Computed values

With PBEsol, we obtain for NbWIrCu (No. 25) a volume of 14.6 Å³/atom.
Calculations on TiSnS4 (No. 10) with rVV10 yield a volume of 21.7 Å³/atom.
With r²SCAN, we obtain for SrNiCuSi (No. 186) (uniaxial strain ∥ [11-20]: +0.8%) a volume of 19.0 Å³/atom.
With LDA, we obtain for Zn2Hg2SSe3 (No. 156) (+1.6% (0001) biaxial strain) a volume of 24.2 Å³/atom.
Calculations on Sc6TeO12 (R-3) with HSE06 yield a volume of 11.4 Å³/atom.
In the lab, YRu3B2 (P6/mmm) shows a volume of 13.13 Å³/atom (diffraction). Calculations on YRu3B2 (P6/mmm) with MACE-MPA-0 (machine-learned potential) yield a volume of 13.3 Å³/atom.
As measured, unstrained GaN (P63mc) has a volume of 11.52 Å³/atom (diffraction). Calculations on rock-salt GaN (Fm-3m) (+0.75% biaxial strain in the (110) plane) with N12 yield a volume of 9.3 Å³/atom.
Calculations on VGe2 (No. 180) with HSE06 yield a volume of 14.2 Å³/atom.
With r²SCAN, we obtain for Ge4SnSTe4 (No. 166) (at p = 0.5 GPa) a volume of 25.9 Å³/atom.
With PET-OMat-S (machine-learned potential), we obtain for Ti4Mn3Fe (No. 123) (+1% (100) biaxial strain) a volume of 13.4 Å³/atom.
Calculations on Na2IrF6 (P-31m) (at 2.5 GPa) with r²SCAN yield a volume of 12.6 Å³/atom.
With SevenNet-l3i5 (machine-learned potential), we obtain for VCo3B2 (No. 191) a volume of 9.3 Å³/atom.
Calculations on Cd2ScPd3 (No. 123) with PET-OMat-S (machine-learned potential) yield a volume of 17.8 Å³/atom.
With HSE06, we obtain for Ga2AsTe (P63/mmc) a volume of 21.7 Å³/atom.
Calculations on β-InSe (P63/mmc) with r2SCAN+D3(BJ) yield a volume of 29.7 Å³/atom.
With GAM, we obtain for Cs3TeO3F3 (R3) a volume of 22.6 Å³/atom.
When C16H11N3 (P-1) at ambient pressure is measured, the volume is 9.89 Å³/atom (293 K, diffraction). With r2SCAN+D3(BJ), we obtain for C16H11N3 (No. 2) (at p = 3 GPa) a volume of 8.2 Å³/atom.
Calculations on AgCuHgGeS4 (I-4) (-3% uniaxial strain along [100]) with HSE06 yield a volume of 21.5 Å³/atom.
Experiment gives MgGeO3 (C2/c) at ambient pressure a volume of 10.88 Å³/atom (293 K, diffraction). Calculations on MgGeO3 (No. 11) (at p = 3 GPa) with HSE06+D3 yield a volume of 11.5 Å³/atom.
Calculations on Ba6ZnAu (I4/mmm) with HSE06 yield a volume of 49.4 Å³/atom.
Experimentally, RbErS2 (R-3m) at ambient pressure has a volume of 26.67 Å³/atom (293 K, diffraction). Calculations on RbErS2 (No. 166) (at p = 6 GPa) with PBEsol yield a volume of 23.5 Å³/atom.
With SevenNet-0 (machine-learned potential), we obtain for In2Al2NP3 (No. 156) a volume of 20.6 Å³/atom.
With HSE06, we obtain for In4Al3P6Sb (No. 160) a volume of 24.6 Å³/atom.
Calculations on Ru3Co2Al5 (No. 166) (at p = 3 GPa) with PBEsol yield a volume of 12.3 Å³/atom.